crystal, space group, case, functional, remark, result, expt.
EuGe2-type CaSi2, P-3m1, -2.25% biaxial strain in the (11-20) plane, MACE-MPA-0 (machine-learned potential), -, lowest Γ-point phonon frequency excluding acoustic modes (imaginary reported as negative) 180.6 cm^-1, -
Ge2N2O, "Cmc21, No. 36", +1.2% [001] uniaxial strain, PBE, -, volume 14.4 A^3/atom, unstrained Ge2N2O (Cmc21): volume = 13.68 Å³/atom (diffraction)
cubic ZnS, -, "-3.6% (001) biaxial strain, out-of-plane dimension fixed", PBEsol, without LO-TO splitting, top zone-centre optical mode 321 cm^-1, "unstrained ZnS (F-43m): highest zone-centre phonon = 277.5 cm⁻¹ (16 K, Raman scattering)"
TaV2N3, P-3m1, -, PBEsol, -, volume 9.2 A^3/atom, -
PtMoS4, P2/m, at 0.5 GPa, rev-vdW-DF2, -, density of states within about 0.2 eV of the Fermi energy 0.559 states/eV per atom, -
Pb3Si2C, "I-4m2, No. 119", -, PBE, -, lowest Γ-point phonon frequency excluding acoustic modes (imaginary reported as negative) 38.94 cm^-1, -
wurtzite InAs, -, -, GFN1-xTB (tight binding), -, lowest Γ-point phonon frequency excluding acoustic modes (imaginary reported as negative) 15.20 cm^-1, -
GeHfO4, "F-43m, No. 216", -, PBEsol, -, lowest Γ-point phonon frequency excluding acoustic modes (imaginary reported as negative) -29.92 cm^-1, -
Mg2HgSe2S, Cmc21, -, optB88-vdW, doubtful: it includes the strain energy of another functional's geometry, enthalpy of formation -1.00 eV atom⁻¹, -
PtSTe, P3m1, -, rev-vdW-DF2, -, density of states within about 0.2 eV of the Fermi energy 0.419 states/eV per atom, -
ordered Na0.5Li0.5Cl, "P4/mmm, No. 123", -, PBE, -, enthalpy of formation -1.82 eV atom⁻¹, -
Re3B, "Cmcm, No. 63", -, PBEsol, -, volume 12.2 A^3/atom, volume = 12.21 Å³/atom (diffraction)
BeO, "F-43m, No. 216", -, PBE, -, computed min. direct gap 7.494 eV, "BeO (wurtzite, P63mc): band gap = 10.6 eV"
PbZnS2, "R3m, No. 160", -, PET-OMat-S (machine-learned potential), -, elastic stiffness coefficient c11 63.90 GPa; elastic stiffness coefficient c12 29.57 GPa; elastic stiffness coefficient c13 19.10 GPa; elastic stiffness coefficient c33 47.05 GPa; elastic stiffness coefficient c44 -11.70 GPa, -
MnPtTe2, "Pmma, No. 51", +2% [100] uniaxial strain, PET-OMat-S (machine-learned potential), -, volume 22.3 A^3/atom, -
ordered Sc0.5In0.5N, "P3m1, No. 156", -, PET-OMat-S (machine-learned potential), -, elastic stiffness coefficient c44 49.34 GPa; Poisson's ratio (Voigt–Reuss–Hill average) 0.326; longitudinal acoustic velocity (polycrystalline average) 6.191 km/s; isotropic aggregate VS 3.148 km/s; θD from the mean sound velocity 423.2 K, -
Cd3ZnS4, Pm, -, PBEsol, -, volume 23.3 A^3/atom, -
In2O3, "Pnma, No. 62", -, HSE06@PBE, doubtful: a single step from semilocal orbitals may not be sound here, computed min. direct gap 0.648 eV, "In2O3 (bixbyite, Ia-3): optical gap = 3.71 eV"
CeB3C3, "R3m, No. 160", "+3% (0001) biaxial strain, out-of-plane dimension fixed", PBEsol, -, energy relative to the unstrained structure 17.37 meV/atom; average in-plane stress (tensile positive) 8.970 GPa, -
Ga2GeSiO7, Cm, -, revPBE, -, electron effective mass 0.33 m0, -
InGa2AlO6, R3, +2.25% shear strain between [0001] and [11-20], r2SCAN, -, energy relative to the unstrained structure 1.408 meV/atom; stress in shear 1.929 GPa, -
4H-SiC, P63mc, +3% biaxial strain in the (0001) plane, GFN1-xTB (tight binding), -, electron effective mass 0.56 m0, "unstrained SiC (4H, P63mc): electron mass = 0.36 m_e (conductivity)"
CdHgZnSe3, "P3m1, No. 156", -, PBE, -, enthalpy of formation -0.48 eV atom⁻¹, -
SrCaAsI, "Pmm2, No. 25", at the lattice parameters of SrCaPI, PBEsol, -, mean nearest-neighbor separation 2.873 angstrom; mean distance d_avg of the 4 nearest atoms from the As site 2.802 angstrom, -